Simulation summary

crystal; space group; case; method; result; measured
ordered SnS1.5Se0.5; -; Zr_{Sn} (next to 5 S and 1 Se) in a sheet, substituted fraction x = 1/12; GGA-PBEsol; "lattice constant a 3.693 Å; lattice parameter b 12.76 Å; vertical height h between the lowest and highest atoms 3.257 Å; mean distance between the dopant and its 6 nearest neighbours 2.610 Å; relative variation of the area per atom 0.157 %"; -
body-centered cubic niobium; -; -; GGA-PBE; "lattice constant a 3.307 Å; density 8.534 g/cm^3; average nearest-neighbor distance 2.864 Å; closest atom–atom distance 2.864 Å"; a = 3.3 Å (body-centred cubic, 300 K, X-ray diffraction), density 8.55 g/cm³ (annealed sheet)
vanadyl phosphate; C2/m; Si_{P}, substituted fraction x = 1/4; GGA-PBEsol; "lattice constant a 9.019 Å; lattice parameter b 6.229 Å; c-axis length 6.237 Å; mean distance between the dopant and its 4 nearest neighbours 1.640 Å; volume change per atom 2.153 %"; -
WAsI; Pm; -; r²SCAN+D3(BJ); "lattice constant a 6.242 Å; lattice parameter b 3.429 Å; c-axis length 13.21 Å; density 9.063 g/cm^3; average nearest-neighbor distance 2.636 Å; angle β between the conventional lattice vectors a and c 90.78 deg"; -
LaSc2RuO6; R3; Zr_{Sc} (site 2 of 2), 12.5% Zr doping; GGA-PBEsol; "lattice constant a 5.460 Å; c-axis length 14.45 Å; mean distance between the dopant and its 6 nearest neighbours 2.111 Å; volume change per atom 0.602 %"; -
HfPt2S6; P-31m; -; r²SCAN+D3(BJ); "lattice constant a 6.050 Å; c-axis length 5.889 Å; density 6.769 g/cm^3; average nearest-neighbor distance 2.416 Å; average interlayer distance d 5.888 Å"; -
SnPbTe2; R-3m; I_{Te}, substituted fraction x = 1/14; GGA-PBEsol; "lattice constant a 4.559 Å; c-axis length 21.71 Å; mean distance between the dopant and its 6 nearest neighbours 3.352 Å; volume change per atom 0.917 %"; -
wurtzite ZnO; P63mc; -; GGA-PBE; "lattice constant a 3.280 Å; c-axis length 5.293 Å"; a = 3.25, c = 5.19 Å (zincite)
HFeSe2; Pnnm; Mg_{Fe}, +0.8% biaxial strain in the (001) plane (indexed on the ordered cell), 25% Mg doping; GGA-PBEsol; "lattice constant a 5.243 Å; lattice parameter b 5.842 Å; c-axis length 3.759 Å; mean distance between the dopant and its 6 nearest neighbours 2.552 Å; volume change per atom 4.571 %"; -
In2TeSe; R3m; -; PBE+D3(BJ); "lattice constant a 4.185 Å; c-axis length 25.38 Å; density 5.645 g/cm^3; average nearest-neighbor distance 2.754 Å; average interlayer distance d 8.461 Å"; -
ordered Mg0.25Cd0.5Zn0.25S; Cm; -; GGA-PBEsol; "lattice constant a 14.83 Å; lattice parameter b 4.002 Å; c-axis length 6.949 Å; density 4.034 g/cm^3; average nearest-neighbor distance 2.405 Å; angle β between the conventional lattice vectors a and c 117.9 deg"; -
indium arsenide; P3m1; Sn_{In}, substituted fraction x = 1/18; GGA-PBEsol; "lattice constant a 4.321 Å; c-axis length 7.025 Å; mean distance between the dopant and its 4 nearest neighbours 2.664 Å; volume change per atom 0.578 %"; -
ordered Sn0.125Si0.375Ge0.5; Cm; B_{Si} (site 1 of 3), substituted fraction x = 1/12; r²SCAN; "lattice constant a 14.90 Å; lattice parameter b 3.938 Å; c-axis length 6.907 Å; mean distance between the dopant and its 4 nearest neighbours 2.190 Å; volume change per atom -2.675 %"; -
HfTaNbN3; Cm; -; GGA-PBE; "lattice constant a 12.27 Å; lattice parameter b 3.029 Å; c-axis length 7.644 Å; density 12.40 g/cm^3; average nearest-neighbor distance 2.207 Å; angle β between the conventional lattice vectors a and c 111.3 deg"; -
SrInAl2Sb; P3m1; -; GGA-PBEsol; "lattice constant a 4.520 Å; c-axis length 7.813 Å"; -
Li2CdSnS4; Pmn21; As_{S} (site 2 of 3), substituted fraction x = 1/16; GGA-PBE; "lattice constant a 7.994 Å; lattice parameter b 7.124 Å; c-axis length 6.657 Å; mean distance between the dopant and its 4 nearest neighbours 2.661 Å; volume change per atom 1.297 %"; -
TiTaSi4; Amm2; -; GGA-PBEsol; "lattice constant a 3.574 Å; lattice parameter b 3.528 Å; c-axis length 13.55 Å"; -
LiIr; P-6m2; Pt_{Ir}, substituted fraction x = 1/18; GGA-PBEsol; "lattice constant a 2.641 Å; c-axis length 4.355 Å; mean distance between the dopant and its 12 nearest neighbours 2.657 Å; volume change per atom 0.092 %"; -
cadmium metastannate; R32; -; r²SCAN; "lattice constant a 5.569 Å; c-axis length 14.40 Å"; -
ordered Cd0.5Hg0.5Te; P-4m2; Se_{Te}, substituted fraction x = 1/16; r²SCAN; "lattice constant a 4.628 Å; c-axis length 6.531 Å; mean distance between the dopant and its 4 nearest neighbours 2.707 Å; volume change per atom -1.163 %"; -
CoCu5; P2/m; -; GGA-PBEsol; "lattice constant a 4.384 Å; lattice parameter b 2.473 Å; c-axis length 6.179 Å; density 9.338 g/cm^3; average nearest-neighbor distance 2.473 Å; angle β between the conventional lattice vectors a and c 90.37 deg"; -
ordered TaMo0.5W0.5Se4; Imm2; Sb_{Se} (site 2 of 4), 12.5% Sb doping; PBE+D3(BJ); "lattice constant a 3.292 Å; lattice parameter b 26.44 Å; c-axis length 5.723 Å; mean distance between the dopant and its 3 nearest neighbours 2.936 Å; volume change per atom 0.852 %"; -
Tl3Al3P3SbAs2; P31m; -; GGA-PBEsol; "lattice constant a 7.230 Å; c-axis length 6.837 Å"; -
ordered In0.5Ga0.5S0.5Se0.5; R3m; Sb_{Se}, substituted fraction x = 1/7; PBE+D3(BJ); "lattice constant a 3.863 Å; c-axis length 23.62 Å; mean distance between the dopant and its 3 nearest neighbours 2.621 Å; volume change per atom 0.729 %"; -
CoAuSi2; Pmc21; -; GGA-PBE; "lattice constant a 3.484 Å; lattice parameter b 6.049 Å; c-axis length 5.458 Å; density 9.011 g/cm^3; average nearest-neighbor distance 2.330 Å; closest atom–atom distance 2.274 Å"; -
germanium dioxide; -; slab cut parallel to the (001) plane, ~7 Å thick; GGA-PBE; "lattice constant a 6.344 Å; lattice parameter b 6.344 Å; average nearest-neighbor distance 1.851 Å; vertical height h between the lowest and highest atoms 6.189 Å"; -
CoNiSi; F-43m; -; GGA-PBEsol; lattice constant a 5.289 Å; -
nickel germanide; -; slab cut parallel to the (010) plane, ~10 Å thick; GGA-PBE; "lattice constant a 3.284 Å; lattice parameter b 4.861 Å; average nearest-neighbor distance 2.382 Å; vertical height h between the lowest and highest atoms 8.403 Å"; -
ordered Sn0.25Si0.25Ge0.5; Pm; -; GGA-PBE; "lattice constant a 7.252 Å; lattice parameter b 4.167 Å; c-axis length 10.19 Å"; -
ordered In0.75Ga0.25P0.25Sb0.75; Pmm2; Ge_{Ga}, substituted fraction x = 1/4; GGA-PBEsol; "lattice constant a 4.428 Å; lattice parameter b 4.449 Å; c-axis length 12.53 Å; mean distance between the dopant and its 4 nearest neighbours 2.706 Å; volume change per atom 0.715 %"; -
Zn2SeTe; Pm; I substituting for Te (site 1 of 3), 1 in 6; GGA-PBEsol; "lattice constant a 7.227 Å; lattice parameter b 4.198 Å; c-axis length 10.13 Å; mean distance between the dopant and its 4 nearest neighbours 2.814 Å; volume change per atom 2.196 %"; -
CaBiS2F; -; Br_{S} (4-fold site) in a sheet, 25% Br doping; r²SCAN; "lattice constant a 3.885 Å; vertical height h between the lowest and highest atoms 12.30 Å; mean distance between the dopant and its 4 nearest neighbours 3.362 Å; relative variation of the area per atom -2.489 %"; -